Within DFT-PBEsol, Fe$_6$ZnGe in P4/mmm ((001) in-plane biaxial strain of -1.6%) (remark: without LO-TO splitting) is found to have a highest phonon wavenumber at q = 0 (without LO–TO splitting) of 309 cm⁻¹.

Within hybrid DFT (HSE06), BaSrCaSeO$_6$ in F$\bar{4}$3m is found to have a lattice parameter along the a axis of 8.104 angstrom, a calculated density of 5.490 g cm⁻³ and an average nearest-neighbor distance ⟨d$_{NN}$⟩ of 2.057 angstrom.

Within TASK, ZnP2 in Pna21 (on the lattice of HgP2) is found to have a computed E$_g$^dir of 2.488 eV. Measurements on unstrained ZnP2 (P41212) find a smallest direct gap of 2.46 eV (optical spectra).

Sr$_3$CaSn$_2$O$_8$ in Pm was studied in DFT (r2SCAN), where its computed energy band gap equals 3.19 eV.

Within r2SCAN0, InP ((110) in-plane biaxial strain of +1%) is found to have a volume per atom of 25.6 Å³ per atom. In the lab, unstrained InP (F-43m) shows a volume of 25.27 Å³/atom (diffraction).

YMnIr2Al in I-4m2 was studied in DFT (r2SCAN) (remark: not the ground state), where its volume per atom equals 18.0 Å³ per atom.

Within HISS, AuSbAs$_2$ in I$\bar{4}$2d is found to have a volume per atom of 26.4 Å³ per atom.

CaRu3B2 in P6/mmm (on the lattice of CaCo3B2) was studied in hybrid DFT (HSE06), where its DOS within ~0.2 eV of E$_F$ equals 0.528 states/eV per atom.

Within DFT (r2SCAN), LuMoO$_4$Br in P$\bar{1}$ is found to have a computed energy band gap of 2.24 eV.

Rb$_2$Ca$_2$SbBi in P4mm was studied in SevenNet-0 (machine-learned potential) (remark: doubtful: it relaxed to a cell whose proportions differ from the given one's by over 8%), where its lowest zone-centre optic mode frequency (negative when imaginary) equals 43.93 cm⁻¹.

TiMnRhGe in F$\bar{4}$3m ((001) in-plane biaxial strain of +0.8%) was studied in hybrid DFT (HSE06), where its calculated density equals 8.783 g cm⁻³, its average nearest-neighbor distance ⟨d$_{NN}$⟩ equals 2.576 angstrom, its shortest Ge–neighbor distance in the first coordination shell equals 2.576 angstrom, its longest Ge bond length in the first coordination shell equals 2.576 angstrom and its relative change in the (001) interplanar spacing equals -0.562 %.

Within PET-OMat-S (machine-learned potential), LuF$_3$ in Pm$\bar{3}$m (starting from the R$\bar{3}$c structure) is found to have a volume per atom of 19.2 Å³ per atom.

Within DFT (r2SCAN), Pb3CdTe4 in Pmmm (-2% biaxial strain in the (001) plane) is found to have a lattice parameter along the a axis of 4.437 angstrom, a lattice constant b of 6.346 angstrom, a lattice parameter c of 9.188 angstrom, a calculated density of 7.987 g cm⁻³, an average nearest-neighbor distance ⟨d$_{NN}$⟩ of 3.137 angstrom and a shortest Cd–neighbor distance in the first coordination shell of 3.076 angstrom.

Pt$_3$RhCu$_2$Al$_6$ in I4mm (under biaxial strain of +2% in the (001) plane, other dimensions fixed) was studied in DFT (r2SCAN), where its average nearest-neighbor distance ⟨d$_{NN}$⟩ equals 2.624 angstrom, its shortest Rh–neighbor distance in the first coordination shell equals 2.627 angstrom and its longest Rh bond length in the first coordination shell equals 3.127 angstrom.

Within SG4, Zr$_5$Co$_4$Cu in P4/mmm is found to have a lowest zone-centre optic mode frequency (negative when imaginary) of 38.52 cm⁻¹.

Within WC, Sr$_3$OS$_2$ in P$\bar{3}$m1 is found to have a hole conductivity effective mass (directional harmonic mean) of 0.584 m₀.

Ni$_6$InSb in P$\bar{6}$m2 was studied in SevenNet-l3i5 (machine-learned potential), where its enthalpy of formation equals -0.14 eV atom⁻¹.

Within DD-PBE0, AlNbO$_4$ in Cmmm ([100] axis strained uniaxially by -3%) is found to have a computed energy band gap of 3.45 eV.

Within DFT (r2SCAN), TiSiC$_2$ in P3m1 (remark: doubtful: it includes the strain energy of another functional's geometry) is found to have an enthalpy of formation of -0.26 eV atom⁻¹.

Within DFT (r2SCAN), YSc2InN4 in P4mm (+2.25% biaxial strain in the (001) plane) is found to have a relative change in the (001) interplanar spacing of -1.556 %.

CsRbCa$_2$AsSb in P4mm was studied in SevenNet-0+D3(BJ) (machine-learned potential), where its enthalpy of mixing ΔH$_{mix}$ from the P4mm end members Cs$_2$Ca$_2$AsSb and Rb$_2$Ca$_2$AsSb equals 4.139 meV per atom.

Within DFT-PBEsol, Cu$_8$Co in I4/mmm is found to have a C$_{13}$ of 151.7 GPa, a C$_{33}$ of 213.0 GPa, a C$_{44}$ of 103.3 GPa, a highest spin magnetic moment among all atomic sites of 1.077 μB, a Poisson's ratio (Voigt–Reuss–Hill average) of 0.337 and a v$_L$ (polycrystal) of 5.241 km s⁻¹.

IrNiCu in I4mm was studied in DFT (r2SCAN), where its volume per atom equals 12.2 Å³ per atom.

Within HSEsol, Nb3Te in Pm-3n is found to have a DOS within ~0.2 eV of E$_F$ of 0.440 states/eV per atom.